compound; symmetry; system; expt.; functional; remark; highest-frequency Γ mode without LO–TO splitting [cm-1]
tetragonal C5 Ti4 W1; #87; -; -; PET-OMAD-S (machine-learned potential); without LO-TO splitting; 676
rhombohedral Ca1 O6 Sc2 Zr1; #146; under 7.5 GPa pressure; -; PBEsol; without LO-TO splitting; 688
tetragonal Ba1 Ge1 Ir1; #129; +3% biaxial strain parallel to (001); -; SevenNet-0 (machine-learned potential); "doubtful: it relaxed to a cell whose proportions differ from the given one's by over 8%; without LO-TO splitting"; 225
trigonal C5 Cr1 Si3 Ti1; #156; +0.5% biaxial strain parallel to (0001); -; PBEsol; without LO-TO splitting; 808
rhombohedral Mo2 V3; #166; under 6 GPa pressure; -; PET-OMat-S (machine-learned potential); without LO-TO splitting; 276
monoclinic Al2 Hf2 Mo3 Ta1; #5; -; -; PBEsol; without LO-TO splitting; 314
trigonal S1 Se3 Sn1 Zr1; #156; under 1.5 GPa pressure; -; r²SCAN+rVV10; without LO-TO splitting; 315
tetragonal Ag2 Cu2 Te4 Ti1; #121; +1.5% biaxial strain parallel to (001); -; r2SCAN; without LO-TO splitting; 271
Ca4Si2Se7S; Pm; -; -; PBEsol; without LO-TO splitting; 474
Ca4Pd; Pm-3m; -; -; HISS; without LO-TO splitting; 193
tetragonal Cu1 Zn2; #129; -3.6% biaxial strain parallel to (001); -; PBEsol; without LO-TO splitting; 228
monoclinic C1 N1 S2 Y4; #10; -; -; PET-OMat-S (machine-learned potential); without LO-TO splitting; 466
tetragonal ordered In0.4Ga0.4Al0.2Sb; #119; -; -; PBEsol; without LO-TO splitting; 314
orthorhombic Al1 Ta5; #65; -; -; r2SCAN; without LO-TO splitting; 302
tetragonal Ag1 Al1 Mg2 Te4; #121; -; -; PET-OMAD-S (machine-learned potential); without LO-TO splitting; 302
PbGe2Si5; R3m; -; -; GFN1-xTB (tight binding); without LO-TO splitting; 443
CuAlS2; P-4m2; -; CuAlS2 (I-42d): highest zone-centre phonon = 446 cm⁻¹ (single crystal, 300 K, Raman scattering); r2SCAN; without LO-TO splitting; 458
rhombohedral ordered In0.6Ga0.4P0.8Sb0.2; #160; +1.6% biaxial strain parallel to (0001); -; PET-OMAD-S (machine-learned potential); without LO-TO splitting; 345
tetragonal Cu1 Pb1 Sr1; #109; at the lattice parameters of SrCuGe; -; HSE06; without LO-TO splitting; 244
triclinic As3 Ga1 In5 P1 Sb2; #1; -1.2% biaxial strain parallel to (010); -; PBEsol; without LO-TO splitting; 307
monoclinic Ag3 In1 Sr2; #8; under 2 GPa pressure; -; PBEsol; without LO-TO splitting; 154
orthorhombic Si5 Sn1; #44; -; -; PBEsol; without LO-TO splitting; 496
tetragonal Ga2 La1 Zn1; #123; -; -; PBEsol; without LO-TO splitting; 173
LaZn4Ag2; I4/mmm; -; -; PBEsol; without LO-TO splitting; 230